Simulation summary

1. GeBr2 in P2_1/c: hybrid DFT (HSE06) calculated least direct gap 3.52 eV, calculated band gap with spin-orbit coupling 3.44 eV
2. Sm2LaRb3Te6 in C2/m: hybrid DFT (HSE06) (remark: 4f levels left out) calculated least direct gap 2.54 eV
3. MoBi3O7 in C2: hybrid DFT (HSE06) calculated least direct gap 2.04 eV
4. YBO2Se in Cmc21: GW (G₀W₀@r²SCAN) calculated least direct gap 4.89 eV, quasiparticle weight at valence top 0.79, quasiparticle weight at conduction bottom 0.81, calculated band gap with spin-orbit coupling 4.25 eV, calculated least direct gap with spin-orbit coupling 4.84 eV [measured: band gap = 3.45 eV (optical)]
5. PbK2GeO4 in Pmn2_1: hybrid DFT (HSE06) calculated least direct gap 4.41 eV, calculated band gap with spin-orbit coupling 4.17 eV, calculated least direct gap with spin-orbit coupling 4.20 eV
6. Sr3(SH)4S in P-3m1: hybrid DFT (HSE06) calculated least direct gap 4.54 eV, calculated band gap with spin-orbit coupling 4.10 eV
7. Ti2Sr2O5 in C2/m: hybrid DFT (HSE06) calculated least direct gap 0.23 eV
8. C3H9N3O2 in P2_12_12_1: hybrid DFT (HSE06) calculated least direct gap 6.35 eV, calculated band gap with spin-orbit coupling 6.35 eV
9. pyrite-type GeN2 in Pa-3: GW (G₀W₀@r²SCAN) calculated least direct gap 4.47 eV, quasiparticle weight at valence top 0.80, quasiparticle weight at conduction bottom 0.82, calculated band gap with spin-orbit coupling 3.97 eV, calculated least direct gap with spin-orbit coupling 4.47 eV
10. AgSrAsO4 in Imma: hybrid DFT (HSE06) calculated least direct gap 3.06 eV, calculated band gap with spin-orbit coupling 3.05 eV
11. TaCu3Se2S2 in Cmm2: hybrid DFT (HSE06) calculated least direct gap 3.15 eV, calculated band gap with spin-orbit coupling 2.57 eV, calculated least direct gap with spin-orbit coupling 3.13 eV
12. NbTaScO6 in P4_2nm: DFT (r2SCAN) calculated least direct gap 0.51 eV, calculated band gap with spin-orbit coupling 0.40 eV
13. Ca2(C2O4)Cl2·2H2O in C2/m: hybrid DFT (HSE06) calculated least direct gap 5.37 eV, calculated band gap with spin-orbit coupling 5.26 eV
14. ScSmSe3 in Cmcm: DFT (r2SCAN) (remark: 4f levels left out) calculated least direct gap 0.97 eV
15. Ba5Sb3Cl in P6_3/mcm: r²SCAN+rVV10 calculated least direct gap 0.51 eV, calculated band gap with spin-orbit coupling 0.47 eV
16. Tl4TeSe4 in C2/m: hybrid DFT (HSE06) calculated least direct gap 0.71 eV, calculated band gap with spin-orbit coupling 0.06 eV, calculated least direct gap with spin-orbit coupling 0.57 eV